Simulation summary

Task: estimate the DFT-r2SCAN result for ZnSr$_{2}$O$_{2}$Cl$_{2}$ [I4/mmm].
Answer: hole effective mass m$_{h}$* harmonically averaged over directions 0.726 m_e

Q: What does DFT-r2SCAN give for PdNb [P4/mmm] (remark: without LO-TO splitting)?
A: The highest Γ-point phonon frequency is 200 1/cm.

Q: What does MACE-MPA-0 (machine-learned potential) give for ordered Sn$_{0.375}$Si$_{0.625}$ [R3m]?
A: The lowest Γ-point phonon frequency excluding acoustic modes (imaginary reported as negative) is 49.17 1/cm.

Q: What does GW (G0W0 from r2SCAN) give for hafnium(IV) oxide (HfO$_{2}$) [Pca2$_{1}$] ([001] axis strained uniaxially by -1.5%)?
A: The calculated band gap is 6.25 eV.
When unstrained HfO2 (P21/c) is measured, the band gap is 5.9 eV.

Q: What does DFT (LDA) give for ScLuAs$_{2}$O$_{8}$ [I-4m2] (strained +3% in shear between [001] and [100])?
A: The strain energy is 2.600 meV per atom and the shear stress is 2.344 GPa.

Task: estimate the DFT-PBEsol result for cubic BaZrO3 [Pm-3m] (+1.5% shear strain between [110] and [001]).
Answer: lowest Γ-point phonon frequency excluding acoustic modes (imaginary reported as negative) 81.66 1/cm, ε$_{∞}$ (isotropic average) 4.934 and orientationally averaged refractive index in the long-wavelength limit 2.221
In the lab, unstrained BaZrO3 (Pm-3m) shows an electronic permittivity of 4.

Task: estimate the DFT (LDA) result for Pb$_{3}$CdSe$_{2}$STe [Cm] (remark: doubtful: it includes the strain energy of another functional's geometry).
Answer: heat of formation -0.35 eV per atom

Task: estimate the PBEsol+SOC result for Ni$_{7}$Mn [Fm-3m].
Answer: density of states N(E) averaged over approximately E$_{F}$ ± 0.2 eV 1.272 states/eV per atom, largest atomic spin magnetic moment 3.216 μB and magnitude of the largest atomic orbital magnetic moment 0.062 μB